First-principles data

optB88-vdW gives Ti3Ta3C4N2 (space group P4mm) (+3.6% shear strain between [110] and [001]) a density of states N(E) averaged over approximately EF ± 0.4 eV of 0.364 states/eV per atom. r2SCAN predicts that monoclinic Hf₃Nb₄C₃N₄ (space group Cm, No. 8) (uniaxial [010] strain of -0.5%) has a density of states N(E) averaged over approximately EF ± 0.4 eV of 0.312 states/eV per atom, a total energy per atom referenced to zero strain of 0.456 meV per atom and a uniaxial stress (tension positive) of -2.330 GPa. PBEsol predicts that orthorhombic Co₃Ni₂Si₁₀ (space group Immm, No. 71) (ε_biax = +3% in the (001) plane, all other strains zero) has a density of states N(E) averaged over approximately EF ± 0.4 eV of 0.241 states/eV per atom and an avg. in-plane stress (+ = tension) of 10.98 GPa. vdW-DF-cx gives monoclinic HfZr₃Cu₂ (space group P2/m, No. 10) ([001], [010] shear strain component = +3%) a density of states N(E) averaged over approximately EF ± 0.4 eV of 0.663 states/eV per atom, a total energy per atom referenced to zero strain of 3.488 meV per atom and a tangential stress of 2.044 GPa. LDA predicts that rhombohedral Co₄NiSi₁₀ (space group R-3m, No. 166) ((10-10) biaxial strain, ε = +2.4%) has a density of states N(E) averaged over approximately EF ± 0.4 eV of 0.286 states/eV per atom and an avg. in-plane stress (+ = tension) of 7.276 GPa. PBE gives orthorhombic LaBCO (space group Pmmm, No. 47) ((001) biaxial strain, ε = -1.5%) (remark: doubtful) a density of states N(E) averaged over approximately EF ± 0.4 eV of 0.356 states/eV per atom. PBEsol gives cubic cobalt ferrite (space group Fd-3m, No. 227) (ε_biax = -3% in the (001) plane, all other strains zero) a density of states N(E) averaged over approximately EF ± 0.4 eV of 0.778 states/eV per atom, a spin polarization around the Fermi energy of -86.04 %, a highest spin magnetic moment among all atomic sites of 2.087 Bohr magnetons, a total energy per atom referenced to zero strain of 29.87 meV per atom and an avg. in-plane stress (+ = tension) of -17.37 GPa. PBE predicts that monoclinic Mo₃ReS₅Se₃ (space group Pm, No. 6) (ε_biax = +1.5% in the (001) plane, all other strains zero) has a density of states N(E) averaged over approximately EF ± 0.4 eV of 0.287 states/eV per atom. LDA+SOC gives WRu (space group Fd-3m) a density of states N(E) averaged over approximately EF ± 0.4 eV of 0.803 states/eV per atom. PBE+D3(BJ) predicts that Au2In6Bi (space group P-3m1) has a density of states N(E) averaged over approximately EF ± 0.4 eV of 0.380 states/eV per atom. r2SCAN predicts that trigonal Nb₅MoC₃As₃ (space group P3m1, No. 156) has a density of states N(E) averaged over approximately EF ± 0.4 eV of 0.518 states/eV per atom. r2SCAN+rVV10 predicts that CdI2-type ferrous iodide has a density of states N(E) averaged over approximately EF ± 0.4 eV of 0.754 states/eV per atom and a highest spin magnetic moment among all atomic sites of 3.505 Bohr magnetons. As measured, it has an ordered moment of 3.7 μB (for Fe). LDA predicts that monoclinic Hf₃Zr₄N₇ (space group C2/m, No. 12) (ε_biax = +3% in the (100) plane, all other strains zero) has a density of states N(E) averaged over approximately EF ± 0.4 eV of 0.323 states/eV per atom, a total energy per atom referenced to zero strain of 40.76 meV per atom and an avg. in-plane stress (+ = tension) of 17.79 GPa. LDA gives Co2IrNiAs2 (space group P-62m) (remark: doubtful) a density of states N(E) averaged over approximately EF ± 0.4 eV of 0.921 states/eV per atom and a spin polarization around the Fermi energy of -40.50 %. PBEsol predicts that orthorhombic vanadia (space group Pmm2, No. 25) (same cell size and shape as Ta₂O₅) (remark: doubtful: a control may not isolate what it is meant to, or may not be quite as described) has a density of states N(E) averaged over approximately EF ± 0.4 eV of 0.239 states/eV per atom. LDA gives Pt3ZnO4 (space group Pm-3n) a density of states N(E) averaged over approximately EF ± 0.4 eV of 0.264 states/eV per atom. PBEsol predicts that hexagonal Ag₉InSn₂ (space group P-6m2, No. 187) ((11-20) biaxial strain, ε = +2.4%) has a density of states N(E) averaged over approximately EF ± 0.4 eV of 0.313 states/eV per atom. PBE gives TiWSn4 (space group Fdd2) (+1.5% biaxial strain in the (001) plane) a density of states N(E) averaged over approximately EF ± 0.4 eV of 0.615 states/eV per atom, a total energy per atom referenced to zero strain of 5.767 meV per atom and an avg. in-plane stress (+ = tension) of 2.687 GPa. MS2 gives trigonal Ag₉InSnBi (space group P3m1, No. 156) ((0001) biaxial strain, ε = +2%) a density of states N(E) averaged over approximately EF ± 0.4 eV of 0.337 states/eV per atom. PBEsol gives cubic molybdenum hemicarbide (space group Fd-3m, No. 227) a density of states N(E) averaged over approximately EF ± 0.4 eV of 0.560 states/eV per atom. PBEsol predicts that orthorhombic Ta₂As₃ (space group Pnma, No. 62) has a density of states N(E) averaged over approximately EF ± 0.4 eV of 0.481 states/eV per atom. PBE+SOC predicts that monoclinic W₂Sn₂SSe₇ (space group Pm, No. 6) has a density of states N(E) averaged over approximately EF ± 0.4 eV of 0.223 states/eV per atom. PBEsol predicts that Si5GeSb8 (space group Pm) (+1% uniaxial strain along [100]) (remark: doubtful) has a density of states N(E) averaged over approximately EF ± 0.4 eV of 0.299 states/eV per atom. r2SCAN predicts that hexagonal W₆ZnSiS₆ (space group P-6, No. 174) has a density of states N(E) averaged over approximately EF ± 0.4 eV of 0.286 states/eV per atom.